DFT results

## W2PbSrO8 in I-4
WC results
calculated direct band gap: 3.894 eV

## Nb4Ru4CN3 in Pmm2
r2SCAN+rVV10 results
calculated E_g: 0.00 eV

## ordered Al0.75Ga0.25PS3Se in P1, +1% equibiaxial strain in (001)
r²SCAN results
maximum first-shell Al–neighbour separation r_max: 2.399 angstrom
lattice strain Δd/d_0 of the (001) planes: -0.780 %

## AlCo2Nb2 in Immm
HSE06 results
lowest ω_opt(Γ) (< 0 if imaginary): 113.4 cm⁻¹

## MgTiFe4 in F-43m
LDA results
ΔH_f: -0.21 eV/atom

## C5H4N2Se2 in P2_1/m
rVV10 results
remark: without LO-TO splitting
top zone-centre optical mode: 3150 cm⁻¹

## VGaO4 in Pnc2
GGA-PBEsol results
remark: without LO-TO splitting
top zone-centre optical mode: 861 cm⁻¹

## CuPt7 in Fm-3m, +1% equibiaxial strain in (001)
r²SCAN results
mean atomic volume: 15.0 Å³ per atom
experimental value: unstrained CuPt7 (Fm-3m): volume 14.77 Å³/atom (diffraction)